DFT results

- RbTaOIBr3 in P1, no. 1: rVV10 calculated band-gap energy 1.2 eV
- SrBi2SnO6 in R3, no. 146, at 4 GPa: r2SCAN calculated band-gap energy 3.4 eV
- CrIn4 in Im-3m, no. 229: HSE06 calculated band-gap energy 0.0 eV
- Co2Fe in C2/c, no. 15, +2.4% uniaxial strain along [010], other dimensions held: PBEsol calculated band-gap energy 0.0 eV
- Ga2BiAsO8 in Cmmm, on the lattice of Ga2BiSbO8: LDA calculated band-gap energy 0.0 eV
- Mg2In2Se3Te2 in P-3m1, no. 164: B1WC calculated band-gap energy 1.9 eV
- ZrNbSn in I4/mmm: HSE06 calculated band-gap energy 0.0 eV
- MgZnGaAl2 in I4mm, no. 107: LDA calculated band-gap energy 0.0 eV
- MnAl2 in P4/mmm: rSCAN calculated band-gap energy 0.0 eV
- BaPbI in R-3m, +2% uniaxial strain along [11-20]: HSEsol calculated band-gap energy 0.0 eV
- KNaIn2IBr3 in Pm, no. 6: SCAN calculated band-gap energy 2.9 eV
- HfRu2Ga in P4/mmm, no. 123: r2SCAN calculated band-gap energy 0.0 eV
- LiO in P-62m, no. 189, +2% uniaxial strain along [1-100]: HSE06 calculated band-gap energy 4.1 eV; vs experiment: unstrained LiO (P63/mmc): optical gap 3.0 eV (powder, 295 K, UV/Vis diffuse reflectance)
- Sn3Si11 in R3m, no. 160, on the lattice of Ge3Si11: AM05 calculated band-gap energy 0.0 eV
- Co2SbAsSe2 in P21, no. 4, on the lattice of Co2SbAsS2: SOGGA11-X calculated band-gap energy 3.1 eV
- RbNaZrF6 in P312, no. 149: HSE06 calculated band-gap energy 9.3 eV